First-principles data

Formula; Symmetry; Case; Method; Remark; Result; experimental value
tetragonal CuNbTi2; P4/nmm; -; r2SCAN+rVV10; -; calculated band gap 0.00 eV; -
trigonal Mg3Y2N4; P3m1; -; hybrid DFT (HSE06); -; calculated least direct gap 2.74 eV; -
hexagonal MoScB4; P6/mmm; -; DFT (r2SCAN); -; calculated band gap 0.00 eV; -
orthorhombic Sn2OICl; Cmme; -; hybrid DFT (HSE06); -; calculated band gap 1.84 eV; -
trigonal Y2CeAs3; P-3m1; -; DFT (r2SCAN); the magnetic order is undecided; "largest atomic moment 0.89 μB; magnetisation 0.07 T; size of the spin polarisation at Fermi level 83 %; lead of parallel spins over the best other order 0.0 meV per magnetic atom"; -
Bi2CdS4; Fd-3m; -; DFT (r2SCAN); -; electronic permittivity by r2SCAN 8.79; -
orthorhombic Bi2MgBaK2; Pmc21; -; hybrid DFT (HSE06); -; calculated least direct gap 0.55 eV; -
triclinic PdFe3Sm4O12; P-1; -; DFT (r2SCAN); 4f moments left out; "largest atomic moment 3.80 μB; magnetisation 0.05 T; size of the spin polarisation at Fermi level 32 %; lead of parallel spins over the best other order -206 meV per magnetic atom"; -
Ag2UCl6; P-6; -; r2SCAN+rVV10; -; volume 21.8 Å³ per atom; -
CsPF6; R-3; -; r2SCAN+rVV10; -; formation energy -3.08 eV per atom; CsPF6 (Fm-3m): formation enthalpy -2379 kJ/mol (298 K)
Ba4Fe3ZrO12; Im-3; -; DFT-PBE; -; volume 13.4 Å³ per atom; -
monoclinic V4AlLiO6; C2/m; -; PBE+U; -; calculated band gap 2.12 eV; -
monoclinic VMnO3; Cc; -; DFT (r2SCAN); -; formation energy -2.36 eV per atom; -
KLi2Bi; Pmmn; -; hybrid DFT (HSE06); -; volume 29.0 Å³ per atom; -
tetragonal Bi3Th5Lu; I4/mmm; -; r2SCAN+rVV10; -; volume 30.9 Å³ per atom; -
orthorhombic In3Mn2Li3O8; C222; -; r2SCAN+U; -; formation energy -2.00 eV per atom; -
monoclinic Cd4SiSe6; Cc; -; r2SCANh; -; calculated band gap 1.89 eV; band gap 1.95 eV (monoclinic)
monoclinic CuAgO2; P21/c; -; DFT (r2SCAN); -; formation energy -0.49 eV per atom; -
beta-potassium borohydride; -; -; DFT-PBE; -; volume 12.6 Å³ per atom; volume 12.01 Å³/atom (diffraction)
orthorhombic Al2BeS4; Pnma; -; r2SCANh; -; calculated band gap 3.40 eV; -
rhombohedral tetraphosphorus nonaoxide (P4O9); R-3; -; r2SCAN+D4; -; net magnetic moment 0.00 μB per atom; -
LuYO3; Cm; compare: mixture; DFT-PBEsol; -; "volume in PBEsol 13.10 Å³ per atom; formation energy in PBEsol -3.606 eV per atom"; -
hexagonal OsCaB; P63/mmc; -; DFT (r2SCAN); -; volume 16.7 Å³ per atom; -
rhombohedral Co7NbCe; R-3m; -; DFT-PBE; -; volume 13.3 Å³ per atom; -